K2TiF6 (P-3m1): theory against experiment

Lattice constant c. Calculations give 4.77 Å with PBE, 4.603 Å with r2SCAN and 4.641 Å with PBEsol. In the lab it is 4.65 Å (trigonal), 4.656 Å (trigonal) and 4.66 Å (J1_13 type).

Volume. Calculations give 15.64 Å³/atom with MACE-MPA-0 (machine-learned potential), 15.22 Å³/atom with AM05, 15.53 Å³/atom with PBE, 15.56 Å³/atom with PET-OMat-S (machine-learned potential), 13.15 Å³/atom with LDA, 15.61 Å³/atom with SevenNet-0 (machine-learned potential), 13.95 Å³/atom with r2SCAN+rVV10, 15.13 Å³/atom with HSE06, 13.99 Å³/atom with r2SCAN+U+rVV10, 14.39 Å³/atom with r2SCAN, 15.13 Å³/atom with PBE0, 14.56 Å³/atom with PBEsol, 14.35 Å³/atom with PET-MAD-S 1.6 (machine-learned potential) and 14.12 Å³/atom with SCAN. Measurements give 14.63 Å³/atom (diffraction).

Density. Calculations give 3.07 g/cm³ with r2SCAN+U, 2.93 g/cm³ with PBE0, 2.853 g/cm³ with PBE, 3.17 g/cm³ with r2SCAN+U+rVV10, 3.17 g/cm³ with r2SCAN+rVV10, 3.08 g/cm³ with r2SCAN, 3.041 g/cm³ with PBEsol and 2.93 g/cm³ with HSE06. Experiment gives 3.012 g/cm³ (relative density).